Computed values

PbSiAs2 (R3m), -0.75% biaxial strain in the (0001) plane by MACE-MPA-0+D3(BJ) (machine-learned potential) → energy relative to the unstrained cell 0.368 meV/atom, mean in-plane stress, positive in tension -0.287 GPa
ZrP2S6 (Fdd2), +2.4% equibiaxial strain in (100), other strain components zero by DFT (PBEsol) → hole mass (harmonic mean over directions) 1.462 m_e, energy relative to the unstrained cell 3.873 meV/atom, mean in-plane stress, positive in tension 1.007 GPa
rutile (TiO2) by DFT (PBEsol) → lowest optical phonon at the zone centre (negative if imaginary) 65.77 cm⁻¹
O1-NiO2, -0.75% equibiaxial strain in (0001) by PET-OMAD-S+D3(BJ) (machine-learned potential) (remark: without LO-TO splitting) → highest zone-center phonon frequency 651 cm-1
spinel Sn3N4 (Fd-3m) by DFT (PBEsol) → volume 13 Å³/atom
cubic InN by DFT (PBE) → formation energy 0.1 eV/atom; vs lab value: InN (wurtzite, P63mc): formation enthalpy = -17.6 kJ/mol (298 K)
Sn3SSe5 (R3), +1.5% equibiaxial strain in (0001) by PBE+D3(BJ) → mean electron effective mass 0.27 m_e
LiNaO (P4/nmm), -0.8% biaxial strain in the (001) plane by PBE0@PBE → calculated smallest direct gap 5.795 eV
Bi3Sb3SeS2Te6, isolated sheet, +1.6% in-plane biaxial strain by HSE06@PBE (remark: doubtful) → ionization energy 5.3 eV
berlinite AlPO4, sheared by +2.25% between the [0001] and [11-20] axes by DFT (PBE) → mean electron effective mass 0.52 m_e
SnO2 (Fddd) by rigid-ion Morse (force field) → volume 24 Å³/atom; vs lab value: SnO2 (P42/mnm): volume = 11.92 Å³/atom (diffraction)
Na2AlInSi4O12 (C2), -1.2% equibiaxial strain in (001) by PET-MAD-S 1.6 (machine-learned potential) → volume 11 Å³/atom
L11 NiCu (R-3m) by DFT (PBE) (remark: doubtful) → net magnetic moment 0.1 μB/atom
NiCu2Al (P2/m), +1% equibiaxial strain in (001) by DFT (PBE) → density of states within about 0.2 eV of the Fermi level 0.460 states/eV per atom, mean Fermi velocity 5.199 10⁵ m/s, energy relative to the unstrained cell 1.685 meV/atom
SnPbSeTe (R3m), -3.6% uniaxial strain along [0001], other dimensions held by rev-vdW-DF2 → mean distance to the nearest neighbour 3.049 Å, shortest distance from Sn to its first shell of neighbours 2.996 Å, longest distance from Sn to its first shell of neighbours 3.141 Å
WMoSe3Te (P3m1), at 3 GPa by PBE+D3(BJ) → change in volume -4.771 %